At the DFT-r2SCAN level, MoWNi6Ga4 (space group I4/mmm) shows a formation energy from the elements of -0.2 eV atom⁻¹.
As measured, VLaO4 (P21/c) has an optical gap of 3.4 eV (roughly, from a Tauc plot that assumes an indirect gap, at room temperature, by diffuse reflectance, on a polycrystal). According to vdW-DF-cx, tungsten substituting for vanadium in tetragonal VLaO₄ (space group I4₁/amd) (site fraction 1/6) has a theoretical largest energy gap near the Fermi level of 3.140 eV and a theoretical energy of the lowest unoccupied state relative to the highest occupied state of 0.000 eV.